First-principles data

crystal; space group; theory; energy of formation [eV per atom]; measured
K2AuSb; No. 63; PBEsol; -0.47; -
BaPdPb; P213; r2SCAN+rVV10; -0.65; -
GaTeCl; P1; r2SCAN+D4; -0.86; -
AcPd2Pb; No. 225; r²SCAN; -0.60; -
YAg4; No. 87; LDA; -0.26; -
cubic perovskite thallium manganese chloride; No. 221; r2SCAN+rVV10; -1.52; -
Li2SeO4·H2O; No. 4; r²SCAN; -1.41; formation enthalpy = -1419 kJ/mol for Li2H2SeO5 (298.15 K, National Bureau of Standards evaluation of thermochemical measurements)
CaPtH3; Pm-3m; r²SCAN; -0.61; -
SrZn2Sn2; No. 139; PBEsol; -0.37; -
BeWO4; I41/amd; r²SCAN; -2.44; -
LuZrO3Cl; No. 129; optB86b-vdW; -3.39; -
Mo2CH; P4/mmm; PBEsol; -0.12; -
2H-molybdenum disulphide; No. 194; r2SCAN+rVV10; -0.99; formation enthalpy = -65.8 kcal/mol (298 K, crystalline, fluorine bomb calorimetry)
CaGa3; No. 221; PBEsol; -0.34; -
hexagonal YGaO3; P63cm; r²SCAN; -2.99; -
Cs3VO(CO3)(O2)2; No. 8; r²SCAN; -1.81; -
TaNbO5; I4/mmm; r²SCAN; -2.96; -
LaTiTaO6; No. 150; r²SCAN; -3.40; -
TaNbC2; No. 194; r²SCAN; -0.62; -
actinium trihydride; No. 176; r2SCAN+rVV10; -0.56; -
TlCu2Te2; No. 139; r2SCAN+rVV10; -0.18; formation enthalpy = -92 kJ/mol (298 K, EMF)
CeHg3Se2F6; No. 150; r2SCAN+D4; -2.23; -
YbInBi; No. 129; r²SCAN; -0.55; -
Cs2BeInBr5; I4/mcm; r2SCAN+rVV10; -1.47; -